With r2SCAN, we obtain for VTaO5 in Pm, #6 (at 4.5 GPa) a volume of 12 Å^3/atom. In experiments on VTaO5 (Pnma) at ambient pressure, the volume is 16.19 Å³/atom (diffraction).
Calculations on Hf2Zr3O10 in C2/m with PBEsol yield a calculated band-gap energy of 3.4 eV.
Calculations on TaTi3Si4 in Pmmm with LDA yield a formation energy of -0.5 eV atom⁻¹.
Calculations on a 2D slab of diantimony trisulfide (Sb2S3) (+2.25% biaxial strain in its plane) with PBEsol yield a ΔE vs. the undeformed cell of 3.576 meV atom⁻¹ and a mean in-plane 2D stress (positive = tensile) of 0.754 N/m.
With HSE06@PBE, we obtain for a 2D slab of In6TeSSe4 (+0.8% uniaxial strain in its plane, at right angles to a shortest lattice vector) (remark: doubtful) an E_vac − E_CBM of 4.1 eV.
Calculations on TaNb2VC4 in R3m, #160 (+1.5% uniaxial strain along [0001]) with optB88-vdW yield a calculated band-gap energy of 0.0 eV.
With PBE, we obtain for half-Heusler NiHfSi (at 16 GPa) a cell parameter a of 5.619 Å, a density of 9.930 g/cm3, a nearest-neighbor distance averaged over all atoms of 2.433 Å, a smallest first-neighbour distance of nickel of 2.433 Å, a longest Ni bond length in the first coordination shell of 2.433 Å and a ΔV/V of -8.252 %.
With PET-OMat-S (machine-learned potential), we obtain for Cu3Ba2LuO6 in P4/mmm, #123 (-2% biaxial strain in the (110) plane) a volume of 15 Å^3/atom. Experiment gives unstrained Cu3Ba2LuO6 (P4/mmm) a volume of 14.55 Å³/atom (diffraction).
Calculations on PbMgSeTe in P3m1 with WC (remark: doubtful: it includes the strain energy of another functional's geometry) yield a formation energy of -0.6 eV atom⁻¹.
Calculations on cubic K2SiF6 in Fm-3m (+3% uniaxial strain along [111]) with PBEsol yield a min. optical phonon freq. at Γ (imag. as negative) of 20.49 cm⁻¹, an orientationally averaged electronic relative permittivity ε_r,∞ of 1.905, a mean long-wavelength refractive index of 1.380 and a birefringence Δn (n_e − n_o) of -0.001. As measured, unstrained K2SiF6 (Fm-3m) has a refractive index of 1.34 (at 589 nm).
Calculations on HgMnSe2 in R3m with PET-OMat-S (machine-learned potential) yield a formation energy of -0.3 eV atom⁻¹.
With HSE06@PBE, we obtain for orthorhombic ZnSiN2 in Pna21 (-0.75% uniaxial strain along [100]) a calculated band-gap energy of 5.0 eV.
With r2SCAN, we obtain for AgNa4KSb2 in R-3m, #166 an orientationally averaged effective hole mass (harmonic average) of 0.427 m_e.
With rev-vdW-DF2, we obtain for Pt2SSeTe2 in Pm, #6 (-1% biaxial strain in the (001) plane) a cell parameter a of 4.930 Å, a b of 3.863 Å, a unit-cell parameter c of 6.805 Å, a density of 9.691 g/cm3, a nearest-neighbor distance averaged over all atoms of 2.568 Å and a smallest first-neighbour distance of sulfur of 2.495 Å.
With r2SCAN, we obtain for Cu3AsSe4 in I-42m, #121 a cell parameter a of 5.566 Å, a unit-cell parameter c of 11.06 Å, a density of 5.637 g/cm3, a nearest-neighbor distance averaged over all atoms of 2.393 Å, a smallest first-neighbour distance of copper of 2.381 Å and a longest Cu bond length in the first coordination shell of 2.406 Å. In experiments on Cu3AsSe4 (I-42m), a = 5.57, c = 10.957 Å (tetragonal, sphalerite-like) and the density is 5.74 g/cm³ (298 K, pycnometric).
With GW (G₀W₀@PBE), we obtain for FeMgCaH6 in F-43m, #216 (+1.5% biaxial strain in the (110) plane, other dimensions held) a calculated minimum vertical band gap of 2.610 eV.